At the WC level, MnNiAl (P63/mmc) shows a density of states within about 0.2 eV of the Fermi level of 0.664 states/eV per atom, a spin polarisation near the Fermi level of -39.54 % and a largest spin moment on one atom of 2.837 μB.

At the r²SCAN level, L12 ZrIr3 (Pm-3m) (+1% biaxial strain in the (001) plane) shows a density of states within about 0.2 eV of the Fermi level of 0.646 states/eV per atom, a mean Fermi velocity of 5.277 10⁵ m/s, an energy relative to the unstrained cell of 4.252 meV/atom and a mean in-plane stress, positive in tension of 4.267 GPa.

At the r2SCAN+rVV10 level, tetragonal PbSiGe2 (P-4m2) shows a density of states within about 0.2 eV of the Fermi level of 0.060 states/eV per atom.

At the LDA level, trigonal CdSiCTe (P3m1) shows a density of states within about 0.2 eV of the Fermi level of 0.275 states/eV per atom and a mean Fermi velocity of 3.424 10⁵ m/s.

According to r²SCAN, monoclinic NiAgCu2 (P21/m) has a density of states within about 0.2 eV of the Fermi level of 0.499 states/eV per atom.

According to GGA-PBE, monoclinic NiV2S4 (C2/m) ([100], [010] shear strain component = +3.38%) has a density of states within about 0.2 eV of the Fermi level of 0.784 states/eV per atom, an energy relative to the unstrained cell of 2.179 meV/atom and a shear stress of 1.390 GPa.

At the GGA-PBE level, orthorhombic W2TaSi6 (Fmmm) shows a density of states within about 0.2 eV of the Fermi level of 0.267 states/eV per atom.

At the GGA-PBEsol level, delta2-molybdenum mononitride ([0001], [11-20] shear strain component = +4.5%) shows a density of states within about 0.2 eV of the Fermi level of 0.469 states/eV per atom, a mean Fermi velocity of 6.824 10⁵ m/s, an energy relative to the unstrained cell of 18.64 meV/atom and a shear stress of 13.39 GPa.

At the GGA-PBE level, Ag3Al (I4/mmm) shows a density of states within about 0.2 eV of the Fermi level of 0.323 states/eV per atom and a mean Fermi velocity of 10.54 10⁵ m/s.

According to LDA, tetragonal Sr2TiNbO6 (P4/mmm) (-1.5% biaxial strain parallel to (001)) has a density of states within about 0.2 eV of the Fermi level of 0.203 states/eV per atom.

According to PBE+D3, AgCuMg2 (P4/mmm) has a density of states within about 0.2 eV of the Fermi level of 0.286 states/eV per atom and a mean Fermi velocity of 11.57 10⁵ m/s.

At the LDA level, orthorhombic TaWSi4 (Cmmm) (uniaxially strained by -1.5% along [001]) shows a density of states within about 0.2 eV of the Fermi level of 0.239 states/eV per atom.

At the GGA-PBEsol level, VZr (Pm-3m) (remark: not the ground state) shows a density of states within about 0.2 eV of the Fermi level of 1.481 states/eV per atom, a mean Fermi velocity of 3.517 10⁵ m/s, a spin polarisation near the Fermi level of -13.50 %, a shear modulus (Hill average) of 28.89 GPa, a Young's modulus (Hill average) of 79.33 GPa and an elastic constant C11 of 139.3 GPa.

According to GGA-PBEsol, RuAl (P-6m2) has a density of states within about 0.2 eV of the Fermi level of 0.537 states/eV per atom and a mean Fermi velocity of 6.072 10⁵ m/s.

At the SCAN level, Ti9Nb (P-6m2) shows a density of states within about 0.2 eV of the Fermi level of 1.104 states/eV per atom.

According to rSCAN, cubic SrZrPt4 (F-43m) has a density of states within about 0.2 eV of the Fermi level of 0.418 states/eV per atom.

According to GFN1-xTB (tight binding), GeSi3C4 (Cm) (+2% biaxial strain in the (001) plane) has a density of states within about 0.2 eV of the Fermi level of 0.169 states/eV per atom, an energy relative to the unstrained cell of 8.361 meV/atom and a mean in-plane stress, positive in tension of 5.543 GPa.

At the r²SCAN level, hexagonal HfRhGe (P-62m) (uniaxially strained by -1% along [0001]) shows a density of states within about 0.2 eV of the Fermi level of 0.608 states/eV per atom, an energy relative to the unstrained cell of 0.635 meV/atom and a uniaxial stress, positive in tension of -1.306 GPa.

At the GGA-PBE level, tetragonal FePtNi3 (I4mm) (+1% biaxial strain parallel to (001)) shows a density of states within about 0.2 eV of the Fermi level of 1.365 states/eV per atom, a spin polarisation near the Fermi level of -68.55 %, a largest spin moment on one atom of 2.772 μB, an energy relative to the unstrained cell of 1.804 meV/atom and a mean in-plane stress, positive in tension of 2.162 GPa.

At the LDA level, trigonal Ga2BN2Sb (P3m1) shows a density of states within about 0.2 eV of the Fermi level of 0.143 states/eV per atom.

According to LDA, rhombohedral La2Au4HgGe (R-3m) has a density of states within about 0.2 eV of the Fermi level of 0.451 states/eV per atom.

According to WC, L11 NiCu (remark: doubtful) has a density of states within about 0.2 eV of the Fermi level of 0.812 states/eV per atom.

At the r²SCAN level, RuCu2Al (Fm-3m) shows a density of states within about 0.2 eV of the Fermi level of 0.576 states/eV per atom and a mean Fermi velocity of 3.960 10⁵ m/s.

According to GGA-PBEsol, orthorhombic NiFe (Pmmn) (+1% biaxial strain parallel to (001)) has a density of states within about 0.2 eV of the Fermi level of 0.895 states/eV per atom, a mean Fermi velocity of 2.822 10⁵ m/s, a spin polarisation near the Fermi level of -56.66 %, a largest spin moment on one atom of 2.516 μB, an energy relative to the unstrained cell of 2.348 meV/atom and a mean in-plane stress, positive in tension of 3.593 GPa. Measurements on unstrained NiFe (alloy, Fm-3m) find an ordered moment of 2.6 μB (for Fe, neutron diffuse scattering).

At the r²SCAN level, D022 niobium trialuminide (I4/mmm) shows a density of states within about 0.2 eV of the Fermi level of 0.114 states/eV per atom.

At the RPBE level, MnP-type chromium monophosphide (Pnma) shows a density of states within about 0.2 eV of the Fermi level of 0.902 states/eV per atom.

According to r²SCAN, tetragonal Cu3Ni (I4/mmm) (+2% strain along the [100] axis, no transverse cell relaxation) (remark: doubtful: the average over energy may be far from the value at the Fermi level itself, and can even change the other way) has a density of states within about 0.2 eV of the Fermi level of 0.434 states/eV per atom.

According to rSCAN, tetragonal PbTi2SnSe6 (P4/mmm) (remark: doubtful) has a density of states within about 0.2 eV of the Fermi level of 0.342 states/eV per atom.

According to LDA, monoclinic Nb2CoInS2 (Pm) ((001) biaxial strain, ε_∥ = +3%, ε_⊥ = 0) has a density of states within about 0.2 eV of the Fermi level of 0.546 states/eV per atom.

At the r²SCAN level, In2GaSb3 (P3m1) (remark: doubtful) shows a density of states within about 0.2 eV of the Fermi level of 0.016 states/eV per atom.

At the r²SCAN level, trigonal CSi3 (P3m1) (+1% biaxial strain parallel to (0001)) shows a density of states within about 0.2 eV of the Fermi level of 0.136 states/eV per atom, an energy relative to the unstrained cell of 1.912 meV/atom and a mean in-plane stress, positive in tension of 2.215 GPa.

At the LDA level, tetragonal TaRu (+1% biaxial strain parallel to (001)) shows a density of states within about 0.2 eV of the Fermi level of 0.993 states/eV per atom, a mean Fermi velocity of 4.912 10⁵ m/s, an energy relative to the unstrained cell of 3.574 meV/atom and a mean in-plane stress, positive in tension of 3.694 GPa.